Computed values

* trigonal TiVCl6 (P-31m, no. 162), +1.6% uniaxial deformation along [0001]: vdW-DF-cx density of states within about 0.2 eV of the Fermi level 0.641 states/eV per atom, spin polarisation near the Fermi level 67.56 %, largest spin moment on one atom 1.898 μB
* cubic SRO: MS2 density of states within about 0.2 eV of the Fermi level 0.236 states/eV per atom, spin polarisation near the Fermi level -83.83 %, largest spin moment on one atom 1.372 μB; vs experiment: SrRuO3 (Pnma): ordered moment = 1.4 μB (for Ru, neutron powder diffraction)